With band alignment (HSE06, as a correction to r²SCAN+U), we obtain for the (10-14) B2CeNiO6 surface (R-3, No. 148) (against: water) a HSE06 driving force for photocatalytic H₂ evolution at pH 7 of -0.45 eV, a depth of the valence band edge below the water oxidation level at pH 7 with the HSE06 hybrid functional of 2.19 eV and a limiting driving force for water splitting at pH 7 (HSE06) of -0.45 eV. Calculations on LaSbO (P21/m) with r²SCAN yield a magnetization M of 0.00 μB per atom. With r²SCAN, we obtain for LaMn2O8Ra3 (Amm2, No. 38) (remark: the magnetic order is undecided) a magnetization M of 0.50 μB per atom. Calculations on a neutral O vacancy in CuGa(SO4)2 (C2/m) (O-rich) with HSE yield a formation enthalpy of 2.88 eV. Calculations on Mo2O12Y5 (C2/m, No. 12) with r²SCAN yield an elongation of the equilibrium crystal shape of 1.29, an equilibrium morphology flatness of 1.21, a percentage area of the main crystallographic form in the equilibrium habit of 52 %, a mean surface energy of the equilibrium morphology of 1.22 J/m², a formation energy of a 5 nm nanoparticle of -3.216 eV/atom and a particle sphericity from the Wulff construction of 0.89. Calculations on CuInMg2Se4 (Pmn2_1, No. 31) with derived from a search for surface states (r²SCAN) yield a fraction of the bulk semilocal band gap retained at the surface of 97 %. Calculations on the (111) K2P3 surface (Fmmm, No. 69) with r²SCAN+rVV10 yield a semilocal EA of 1.88 eV and a semilocal ionisation potential IP = E_vac − E_V of 2.74 eV. With r²SCAN, we obtain for Cu17Sc2 (R-3m, No. 166) a lowest formation energy of an A_B + B_A antisite defect pair of 1.08 eV. Calculations on Bi3Sc4Se (R-3m, No. 166) with r²SCAN yield a formation enthalpy of -1.06 eV/atom. With r²SCAN, we obtain for Al3Sr2 (Fdd2, No. 43) a mass per unit volume of 3.05 g cm⁻³, a formation energy with respect to competing phases of 64 meV atom⁻¹, a crystal binding energy relative to isolated atoms of 3.10 eV/atom and a total DOS at the Fermi energy of 0.65 per eV per atom. Calculations on CaAl2Si2-type As2BaCd2 with r²SCAN+rVV10 yield an average volume per atom of 27.2 Å^3/atom. With r²SCAN, we obtain for cementite-type CCr3 a bulk elastic modulus of 192 GPa. Calculations on As6BiK3Se12 (P-3, No. 147) with r²SCAN+rVV10 yield a magnetization M of 0.00 μB per atom. Calculations on AlFeMn (P4/nmm, No. 129) with r²SCAN yield a lowest formation energy of an A_B + B_A antisite defect pair of 0.32 eV. Calculations on YNi5 (P6/mmm) with r²SCAN yield a formation enthalpy of -0.29 eV/atom. In experiments on it, the formation enthalpy is -204.6 kJ/mol (298 K, experimental value quoted from Pasturel et al.). With r²SCAN, we obtain for the (221) surface of ScCo (Pm-3m) an electron work function of 3.48 eV.